crystal  space group  case  method  result  measured
Sb2S2Te  I4/mmm  -  DFT (PBEsol)  mass per unit volume 5.906 g/cm^3; average nearest-neighbor distance ⟨d_NN⟩ 2.826 angstrom; cell length a 4.455 angstrom; cell length c 12.33 angstrom; average distance from the Sb site to its 5 nearest neighbors 2.779 angstrom  -
FeCo2Cu  P4/mmm  -  DFT (PBEsol)  mass per unit volume 9.009 g/cm^3; average nearest-neighbor distance ⟨d_NN⟩ 2.481 angstrom; cell length a 3.553 angstrom; cell length c 3.464 angstrom; average distance from the Cu site to its 12 nearest neighbors 2.492 angstrom  -
Fe2Ni4GeSi  P4/mmm  -  DFT (LDA)  mass per unit volume 8.737 g/cm^3; average nearest-neighbor distance ⟨d_NN⟩ 2.444 angstrom; cell length a 3.503 angstrom; cell length c 6.928 angstrom; average distance from the Ni site to its 12 nearest neighbors 2.468 angstrom  -
WNbS2Se2  P-6m2  -  PBE+D3(BJ)  mass per unit volume 7.193 g/cm^3; average nearest-neighbor distance ⟨d_NN⟩ 2.501 angstrom; cell length a 3.274 angstrom; cell length c 12.40 angstrom; average distance from the Nb site to its 6 nearest neighbors 2.568 angstrom  -
W3MoSe8  P6_3/mmc  -  PBE+D3(BJ)  mass per unit volume 8.921 g/cm^3; average nearest-neighbor distance ⟨d_NN⟩ 2.533 angstrom; cell length a 6.562 angstrom; cell length c 12.77 angstrom  -
ScAlO3  R3  50% unlike-species pairs, R3 ordering  DFT (PBEsol)  mass per unit volume 3.969 g/cm^3; average nearest-neighbor distance ⟨d_NN⟩ 1.932 angstrom; cell length a 5.053 angstrom; cell length c 27.23 angstrom  ScAlO3 (perovskite, Pnma): density = 4.28 g/cm³
rock-salt SnTe  Fm-3m  -  DFT (r2SCAN)  mass per unit volume 6.311 g/cm^3; average nearest-neighbor distance ⟨d_NN⟩ 3.188 angstrom; cell length a 6.376 angstrom; average distance from the Te site to its 6 nearest neighbors 3.188 angstrom  density = 6.15 g/cm³ (solid at the melting point), a = 6.313 Å (fcc, 298 K)
SrCdVO4  I4mm  -  DFT (PBE)  mass per unit volume 5.871 g/cm^3; average nearest-neighbor distance ⟨d_NN⟩ 2.054 angstrom; cell length a 3.771 angstrom; cell length c 12.53 angstrom; mean first-shell distance at the Cd site 2.229 angstrom  -
Zr3GeO8  Cmmm  -  DFT (PBEsol)  mass per unit volume 5.525 g/cm^3; average nearest-neighbor distance ⟨d_NN⟩ 1.988 angstrom; cell length a 6.702 angstrom; b-axis lattice constant 6.722 angstrom; cell length c 6.328 angstrom; average distance from the Zr site to its 6 nearest neighbors 2.092 angstrom  -
ZnBiAlS4  I-4  -  DFT (LDA)  mass per unit volume 4.442 g/cm^3; average nearest-neighbor distance ⟨d_NN⟩ 2.327 angstrom; cell length a 5.240 angstrom; cell length c 11.70 angstrom; average distance from the Bi site to its 4 nearest neighbors 2.675 angstrom  -
TiCrC  P3m1  -  DFT (PBE)  mass per unit volume 5.483 g/cm^3; average nearest-neighbor distance ⟨d_NN⟩ 2.024 angstrom; cell length a 2.920 angstrom; cell length c 4.589 angstrom; average distance from the Cr site to its 3 nearest neighbors 1.982 angstrom  -
CuCl  Pm-3m  -  PBE+D3(BJ)  mass per unit volume 5.278 g/cm^3; average nearest-neighbor distance ⟨d_NN⟩ 2.725 angstrom; cell length a 3.146 angstrom; shortest Cu nearest-neighbor distance 2.725 angstrom  CuCl (γ, zincblende, F-43m): density = 4.14 g/cm³
MnCoPtNi  Pmmm  -  DFT (PBEsol)  mass per unit volume 12.80 g/cm^3; average nearest-neighbor distance ⟨d_NN⟩ 2.547 angstrom; cell length a 3.586 angstrom; b-axis lattice constant 3.616 angstrom; cell length c 3.678 angstrom; average distance from the Mn site to its 12 nearest neighbors 2.565 angstrom  -
Ca5CdO6  Cm  -  DFT (PBEsol)  mass per unit volume 3.562 g/cm^3; average nearest-neighbor distance ⟨d_NN⟩ 2.265 angstrom; cell length a 11.66 angstrom; b-axis lattice constant 3.944 angstrom; cell length c 8.286 angstrom; interaxial angle β in the conventional cell 90.93 degrees  -
W2MoPd3Si3  I4mm  -  DFT (r2SCAN)  mass per unit volume 11.07 g/cm^3; average nearest-neighbor distance ⟨d_NN⟩ 2.629 angstrom; cell length a 3.221 angstrom; cell length c 25.07 angstrom; average distance from the Pd site to its 10 nearest neighbors 2.739 angstrom  -
Mg2ZnTe3  I-4m2  -  DFT (PBEsol)  mass per unit volume 4.363 g/cm^3; average nearest-neighbor distance ⟨d_NN⟩ 2.716 angstrom; cell length a 4.444 angstrom; cell length c 19.15 angstrom; average distance from the Mg site to its 4 nearest neighbors 2.776 angstrom  -
delafossite AgCoO2  R-3m  -  DFT (PBE)  mass per unit volume 7.530 g/cm^3; average nearest-neighbor distance ⟨d_NN⟩ 2.111 angstrom; cell length a 2.848 angstrom; cell length c 18.73 angstrom; average distance from the Ag site to its 6 nearest neighbors 2.699 angstrom  a = 2.873, c = 18.336 Å (3-layer polytype, powder)
Zr3Si2O10  C2/m  -  DFT (PBEsol)  mass per unit volume 4.662 g/cm^3; average nearest-neighbor distance ⟨d_NN⟩ 1.819 angstrom; cell length a 15.06 angstrom; b-axis lattice constant 3.431 angstrom; cell length c 7.701 angstrom; interaxial angle β in the conventional cell 118.7 degrees  -
Ba3Zr2NbO9  P4/mmm  -  DFT (PBEsol)  mass per unit volume 6.456 g/cm^3; average nearest-neighbor distance ⟨d_NN⟩ 2.231 angstrom; cell length a 4.143 angstrom; cell length c 12.46 angstrom; average distance from the Nb site to its 6 nearest neighbors 2.052 angstrom  -
Mg4VN4  P-43m  biaxially strained by -2.4% in the (110) plane  DFT (PBEsol)  mass per unit volume 3.209 g/cm^3; average nearest-neighbor distance ⟨d_NN⟩ 2.017 angstrom; shortest N–neighbor distance in the first coordination shell 1.954 angstrom; d_max from N to its first coordination shell 2.132 angstrom; strain perpendicular to the (110) plane 1.780 %  -
InTe  P63/mmc  -  PBE+D3(BJ)  mass per unit volume 5.680 g/cm^3; average nearest-neighbor distance ⟨d_NN⟩ 2.825 angstrom; cell length a 4.314 angstrom; cell length c 17.59 angstrom; average distance from the Te site to its 3 nearest neighbors 2.860 angstrom  InTe (I4/mcm): density = 6.29 g/cm³ (298 K)
Zr4Sb5P3  Pm  -  DFT (LDA)  mass per unit volume 7.106 g/cm^3; average nearest-neighbor distance ⟨d_NN⟩ 2.771 angstrom; cell length a 6.982 angstrom; b-axis lattice constant 3.723 angstrom; cell length c 9.598 angstrom; interaxial angle β in the conventional cell 92.35 degrees  -
Sb2Ga2PAs3  Pm  -  DFT (PBEsol)  mass per unit volume 5.176 g/cm^3; average nearest-neighbor distance ⟨d_NN⟩ 2.456 angstrom; cell length a 5.350 angstrom; b-axis lattice constant 3.903 angstrom; cell length c 9.952 angstrom; interaxial angle β in the conventional cell 99.57 degrees  -
ScGaAlN3  Cmmm  -  DFT (PBE)  mass per unit volume 5.046 g/cm^3; average nearest-neighbor distance ⟨d_NN⟩ 2.079 angstrom; cell length a 4.351 angstrom; b-axis lattice constant 12.81 angstrom; cell length c 4.339 angstrom  -
CsKWF6  P4_2/mmc  -  DFT (LDA)  mass per unit volume 5.292 g/cm^3; average nearest-neighbor distance ⟨d_NN⟩ 2.172 angstrom; cell length a 6.099 angstrom; cell length c 7.927 angstrom  -
WZ AlAs  -  -  DFT (PBE)  mass per unit volume 3.587 g/cm^3; average nearest-neighbor distance ⟨d_NN⟩ 2.481 angstrom; cell length a 4.047 angstrom; cell length c 6.652 angstrom; average distance from the As site to its 4 nearest neighbors 2.484 angstrom  AlAs (phase not stated): density = 3.76 g/cm³ (4 K)
AgInTe2  I-42d  -  DFT (PBE)  mass per unit volume 5.661 g/cm^3; average nearest-neighbor distance ⟨d_NN⟩ 2.823 angstrom; cell length a 6.568 angstrom; cell length c 13.00 angstrom; shortest Ag nearest-neighbor distance 2.812 angstrom  density = 6.05 g/cm³ (chalcopyrite, 298 K), a = 6.419, c = 12.59 Å (chalcopyrite)
NaCl-type TlBr  -  -  DFT (PBEsol)  mass per unit volume 6.750 g/cm^3; average nearest-neighbor distance ⟨d_NN⟩ 3.270 angstrom; cell length a 6.540 angstrom; average distance from the Br site to its 6 nearest neighbors 3.270 angstrom  TlBr (Fm-3m): a = 6.56 Å (film); TlBr (Pm-3m): density = 7.54 g/cm³
HfNbTi2O8  P2  -  DFT (PBEsol)  mass per unit volume 5.534 g/cm^3; average nearest-neighbor distance ⟨d_NN⟩ 1.964 angstrom; cell length a 5.478 angstrom; b-axis lattice constant 5.482 angstrom; cell length c 5.647 angstrom; interaxial angle β in the conventional cell 118.8 degrees  -
InB3N2As2  Pmm2  -  rev-vdW-DF2  mass per unit volume 4.646 g/cm^3; average nearest-neighbor distance ⟨d_NN⟩ 1.671 angstrom; cell length a 3.290 angstrom; b-axis lattice constant 6.074 angstrom; cell length c 5.814 angstrom; average distance from the In site to its 2 nearest neighbors 1.984 angstrom  -
V2SSe3  P-3m1  -  PBE+D3(BJ)  mass per unit volume 5.537 g/cm^3; average nearest-neighbor distance ⟨d_NN⟩ 2.431 angstrom; cell length a 3.251 angstrom; cell length c 24.30 angstrom; average distance from the V site to its 6 nearest neighbors 2.444 angstrom  -
GaAlSb2  R3m  -  DFT (PBEsol)  mass per unit volume 4.873 g/cm^3; average nearest-neighbor distance ⟨d_NN⟩ 2.655 angstrom; cell length a 4.344 angstrom; cell length c 21.28 angstrom; average distance from the Sb site to its 4 nearest neighbors 2.660 angstrom  -